Computed values

We ran r2SCAN on CoFeS2 [R3m] and found that its calculated E$_{g}$ (direct) is 0.42 eV.

We ran HSE06 on Hf$_{2}$GeO$_{6}$ [I4$_{1}$/a] and found that its calculated E$_{g}$ (direct) is 6.25 eV, its calculated SOC-corrected band gap is 6.20 eV, its ρ$_{calc}$ is 9.12 g cm⁻³ and its formation energy ΔE$_{cp}$ relative to the most competing phases is 25 meV per atom.

When Hf$_{5}$Sn$_{2}$Se$_{12}$ [C2/m] is calculated with HSE06, the calculated E$_{g}$ (direct) is 1.27 eV.

In the lab, CaCl2 (Pnnm) shows a band gap of 10.5 eV (single crystal, XPS and quantum yield). We ran HSE06 on calcium chloride (CaCl$_{2}$) [P-3m1] and found that its calculated E$_{g}$ (direct) is 6.92 eV.

We ran HSE06 on (ClO$_{2}$F)$_{2}$(Cl$_{2}$)(ClF$_{3}$)$_{2}$ [P-1] and found that its calculated E$_{g}$ (direct) is 4.10 eV.

In experiments on MnF2 (rutile, P42/mnm), the band gap is 9.0 eV. We ran r2SCAN+U on manganese(II) fluoride (MnF$_{2}$) [Pmn2$_{1}$] and found that its calculated E$_{g}$ (direct) is 4.00 eV.

We ran HSE06 on NaPrPtSn [F-43m] (remark: 4f levels left out) and found that its calculated E$_{g}$ (direct) is 1.46 eV.

We ran HSE06 on KSr$_{2}$ScSe$_{4}$ [Cmmm] and found that its calculated E$_{g}$ (direct) is 2.61 eV.

When Rb$_{3}$AsTe$_{3}$ [P-1] is calculated with HSE06, the calculated E$_{g}$ (direct) is 2.20 eV.

When V2OCl2 [I4/mmm] is calculated with r2SCAN+rVV10, the calculated E$_{g}$ (direct) is 0.96 eV.

When ThNF (R-3m) is measured, the band gap is 3.0 eV (approximate experimental value). We ran HSE06 on thorium nitride fluoride (ThNF) [P4/nmm] and found that its calculated E$_{g}$ (direct) is 4.09 eV, its ρ$_{calc}$ is 9.19 g cm⁻³ and its formation energy ΔE$_{cp}$ relative to the most competing phases is -129 meV per atom.

We ran HSE06 on MgTiF6 [R-3] and found that its calculated E$_{g}$ (direct) is 7.05 eV.

When K$_{2}$AgP [Cmcm] is calculated with HSE06, the calculated E$_{g}$ (direct) is 1.94 eV.

When CuSe$_{3}$Br [Pmna] is calculated with HSEsol, the calculated E$_{g}$ (direct) is 2.16 eV, the ρ$_{calc}$ is 5.09 g cm⁻³ and the formation energy ΔE$_{cp}$ relative to the most competing phases is 2 meV per atom.

We ran r2SCAN on Be$_{2}$(BF$_{4}$)F$_{3}$ [C2] and found that its calculated E$_{g}$ (direct) is 9.12 eV.

We ran HSE06 on K3Sc2Sb3 [C2/m] and found that its calculated E$_{g}$ (direct) is 1.62 eV.

We ran HSE06 on silver phosphate (Ag$_{3}$PO$_{4}$) [Pmn2$_{1}$] and found that its calculated E$_{g}$ (direct) is 1.88 eV.

As measured, Na3InP2 (P21/c) has a band gap of 1.37 eV (powder, UV-Vis reflectance). When Na$_{3}$InP$_{2}$ [I-42d] is calculated with HSE06, the calculated E$_{g}$ (direct) is 1.51 eV.

When Tl$_{2}$Lu$_{2}$CdTe$_{5}$ [P3m1] is calculated with HSE06, the calculated E$_{g}$ (direct) is 1.92 eV and the ρ$_{calc}$ is 7.28 g cm⁻³.

As measured, RhPSe (P213) has a density of 7.26 g/cm³ (pyrite type, 298 K, ordered, X-ray density). We ran r2SCANh on RhPSe [P2$_{1}$3] and found that its calculated E$_{g}$ (direct) is 2.17 eV and its ρ$_{calc}$ is 7.23 g cm⁻³.

We ran r2SCAN on manganese carbodiimide (MnCN$_{2}$) [Pnnm] and found that its calculated E$_{g}$ (direct) is 2.12 eV.

We ran HSE06 on Li$_{5}$Ni$_{3}$O$_{8}$ [Cm] and found that its calculated E$_{g}$ (direct) is 2.24 eV and its ρ$_{calc}$ is 4.47 g cm⁻³.

We ran r2SCAN on Ho2SeS2 [C2] (remark: 4f levels left out) and found that its calculated E$_{g}$ (direct) is 2.74 eV.

We ran HSE06 on Rb$_{2}$Bi$_{2}$ZrSe$_{6}$ [P-31m] and found that its calculated E$_{g}$ (direct) is 2.10 eV.